Computed values

PET-OMat-S (machine-learned potential) gives Rh2ZnPtBi8 (I4/mmm, No. 139) (remark: without LO-TO splitting) a top zone-centre optical mode of 122 cm-1.
DFT-PBEsol predicts that D022 VPt3 (I4/mmm, No. 139) (+0.75% isotropic strain within the (100) plane) has a mean atomic volume of 14.5 Å3/atom. Experimentally, unstrained VPt3 (I4/mmm) has a volume of 14.58 Å³/atom (diffraction).
BEEF-vdW gives C5H3Br2N (Fmm2, No. 42) (remark: without LO-TO splitting) a top zone-centre optical mode of 3182 cm-1.
PBEsol+DMFT predicts that Mn2Fe3Zn3 (Pmmm, No. 47) has a computed E_gap of 0.00 eV.
GW (G0W0 from r2SCAN) predicts that InBiSi2O7 (C2) has a computed E_gap of 5.16 eV.
DFT-HSE06 predicts that Ca3CuN2O (P4/mmm, No. 123) (+2% strain applied along the [001] axis) has a computed E_gap of 0.00 eV.
DFT-PBEsol predicts that KTl2TaSe4 (I-42m, No. 121) has a mean atomic volume of 30.1 Å3/atom.
DD-PBE0 gives Mg3Al2P4 (C2/c, No. 15) (1.5 GPa) an energy at which optical absorption first reaches 10 per micrometre of 3.308 eV, a spectral reflectance at 589 nm of 26.84 %, a refractive index at a wavelength of 589 nm of 3.150, an extinction coefficient κ (λ = 589 nm) of 0.000, a refractive index at a wavelength of 193 nm of 1.821 and an extinction coefficient κ (λ = 193 nm) of 2.890.
HSE06+D3 gives C24H16S2 (P21/c) (at 2 GPa) a CBM effective mass of 1.96 m0.
r2SCAN+D3(BJ)-ATM gives vacancy-ordered double perovskite rubidium hexachloroplatinate a low-frequency dielectric constant of 5.4.
MS2 predicts that Fe3Ni5 (P4/mmm) (at 9 GPa) has a DOS near E_F (about ±0.2 eV) of 0.571 states/eV per atom, a near-E_F spin polarization of -49.16 % and a largest on-site spin moment of 2.753 μ_B.
DFT-r2SCAN gives ZrSnSe2S2 (P-4, No. 81) a directionally averaged hole effective mass (harmonic mean) of 1.501 m0.
DFT-r2SCAN gives SrBi2PbO6 (R3, No. 146) (constrained to the SrBi2TiO6 lattice) (remark: doubtful) a CBM effective mass of 3.06 m0.
DFT-PBEsol gives Pt2Si3 (P63/mmc, No. 194) (+2% isotropic strain within the (10-10) plane) a DOS near E_F (about ±0.2 eV) of 0.301 states/eV per atom, a ΔE vs. the undeformed cell of 9.259 meV per atom and a mean in-plane stress (negative in compression) of 4.741 GPa.
DFT-r2SCAN gives BiNiO3 (bismuth nickelate) (R3c, No. 161) (+2% strain applied along the [0001] axis) a lattice parameter a of 5.408 Å, a unit-cell parameter c of 13.49 Å, a theoretical density of 9.203 g/cm^3, a mean nearest-neighbor separation of 2.016 Å, a shortest Ni nearest-neighbour distance of 1.936 Å and a first-shell Ni bond distance (max.) of 1.968 Å.
DFT-r2SCAN predicts that Ca2AgAuAs2 (P-6m2, No. 187) has a DOS near E_F (about ±0.4 eV) of 0.053 states/eV per atom.
LAK gives ScSn2TaO6 (P4/mmm, No. 123) (remark: doubtful: it includes the strain energy of another functional's geometry) an E_form of -2.47 eV atom⁻¹.
DFT-PBEsol gives ZnPo (F-43m) a bulk modulus of 43 GPa.
DFT-PBEsol predicts that Pt3AgCu2Al2 (Pmmm, No. 47) (remark: without LO-TO splitting) has a top zone-centre optical mode of 334 cm-1.
DFT-PBEsol gives Ta5Fe4Co (P4/mmm, No. 123) a DOS near E_F (about ±0.2 eV) of 0.832 states/eV per atom, a near-E_F spin polarization of 47.52 % and a largest on-site spin moment of 1.165 μ_B.
rev-vdW-DF2 predicts that HfSn2S6 (P-31m, No. 162) has a stiffness matrix element C33 of 28.93 GPa, a stiffness matrix element C44 of 8.81 GPa and a Voigt-Reuss-Hill Poisson ratio ν_VRH of 0.252.
HSE06+D3(BJ) gives C5H5NTe3 (P-1) a computed E_gap of 0.67 eV.
EAM (force field) predicts that WPt3 (Pm-3n, No. 223) has a mean atomic volume of 16.3 Å3/atom.
DFT-PBEsol gives ZrRh3B (Pm-3m) a mean atomic volume of 13.7 Å3/atom.
DFT-PBEsol predicts that MnIr3 (Cmcm) has an E_form of -0.15 eV atom⁻¹.
LAK predicts that ordered In0.2Sc0.8N (I4/m, No. 87) (+1.5% isotropic strain within the (001) plane) (remark: doubtful) has a CBM effective mass of 0.55 m0.
HSE06+D3 predicts that C4H20B4Cl2N2O6 (P-1, No. 2) (1 GPa) has a computed minimum direct energy gap of 5.411 eV.
PET-OMAD-S (machine-learned potential) gives Ta15Ru (Pm-3m, No. 221) (remark: without LO-TO splitting) a top zone-centre optical mode of 179 cm-1.
DFT-r2SCAN gives HfCuIn (P-62m, No. 189) (+0.5% isotropic strain within the (0001) plane) a lattice parameter a of 6.838 Å, a unit-cell parameter c of 4.011 Å, a theoretical density of 10.94 g/cm^3, a mean nearest-neighbor separation of 2.686 Å, a shortest Hf nearest-neighbour distance of 2.863 Å and a first-shell Hf bond distance (max.) of 3.552 Å.
WC predicts that rutile tungsten dioxide (P42/mnm, No. 136) has a computed E_gap of 0.00 eV.
r2SCAN+rVV10 gives PbZrN2 (R-3m) a computed minimum direct energy gap of 1.313 eV.
DFT-HSE06 predicts that rock-salt CdS (Fm-3m) (-3% biaxial strain in the (110) plane) has a mean atomic volume of 19.7 Å3/atom. Experiment gives unstrained CdS (F-43m) a volume of 24.81 Å³/atom (diffraction).